cubic KI [#225] by BEEF-vdW (remark: without LO-TO splitting) → highest-frequency Γ mode without LO–TO splitting 94 cm-1 [expt.: KI (Fm-3m): highest zone-centre phonon = 101 cm⁻¹ (film, far-infrared transmission)]
tetragonal SnF₄ [#139] by PBEsol → a 4.106 Å, c-axis length 8.186 Å [expt.: a = 4.05, c = 7.93 Å (tetragonal)]
alpha-KLuW₂O₈ by HSE06 → calculated minimum vertical gap between the valence and conduction bands 5.18 eV
L21 Ni₂MnIn by HSEsol → magnetic moment per atom 1.50 μ_B/atom [expt.: saturation moment per atom = 1.1 μB (powder, ground-state spontaneous magnetisation)]
cubic AlSb [#216] by r2SCAN+D3 → C33 88.0 GPa, C44 41.9 GPa, C66 41.9 GPa [expt.: C44 = 40.8 GPa]
rhombohedral CrF₃ [#167] by r2SCANh → formation energy per atom -3.21 eV atom⁻¹ [expt.: formation enthalpy = -266 kcal/mol (298 K)]
NaH [Fm-3m] by B3LYP → cell volume per atom 13.9 Å³ per atom [expt.: volume = 14.53 Å³/atom (diffraction)]
monoclinic HgSb₄S₈ [#15], at the r2SCAN+rVV10 geometry by G0W0@r2SCAN, plus r2SCAN's shift by spin-orbit coupling → calculated minimum vertical gap between the valence and conduction bands 1.88 eV